First-principles data

According to G0W0 from r²SCAN, plus r²SCAN's shift by spin-orbit coupling, BaCu2GeS4 [P3_121] (r2SCAN-optimized structure) has a theoretical band gap of 2.39 eV. Measurements on it find a band gap of 2.49 eV (UV-vis diffuse reflectance). According to G0W0 from PBE, K3Cu3Th2S7 [Cmcm] (r2SCAN-optimized structure) has a theoretical band gap of 2.73 eV. When it is measured, the optical gap is 2.49 eV (at an unstated temperature, by optical spectroscopy). At the GW (G0W0 from r²SCAN) level, CuGaSeS [I2_12_12_1] shows a theoretical band gap of 1.75 eV. In the lab, CuGaSeS (I-42d) shows an optical gap of 1.92 eV (temperature not clearly stated, probably 77 K, absorption). According to HSE06 hybrid DFT, a chemically disordered alloy of SrRuSbO6 [P-31m] has a theoretical band gap of 2.36 eV. At the HSE06 hybrid DFT level, CsV2Cl8 [C2/m] shows a theoretical band gap of 0.23 eV. According to HSE06 hybrid DFT, Na4Ce3MnSe8 [R-3m] has a theoretical band gap of 0.98 eV. According to r2SCAN meta-GGA, Ag2HgHF6 [Pc] has a theoretical band gap of 0.22 eV. At the HSE06 hybrid DFT level, SnV6O12 [R-3] shows a theoretical band gap of 0.60 eV. At the G0W0 from HSE06 level, DyVO4 [I41/amd] (on the r2SCAN structure) (remark: 4f levels left out) shows a theoretical band gap of 5.25 eV. As measured, it has a band gap of 3.72 eV (powder, diffuse reflectance). According to HSE06 hybrid DFT, Sr4PS2 [Cmcm] has a theoretical band gap of 0.63 eV. At the GW (G0W0 from r²SCAN) level, Ag2O3 [Fdd2] shows a theoretical band gap of 1.18 eV. At the G0W0 from HSE06 level, chalcopyrite copper aluminum disulfide [I-42d] (r2SCAN-optimized structure) shows a theoretical band gap of 3.71 eV. In the lab, it shows a band gap of 3.6 eV (chalcopyrite).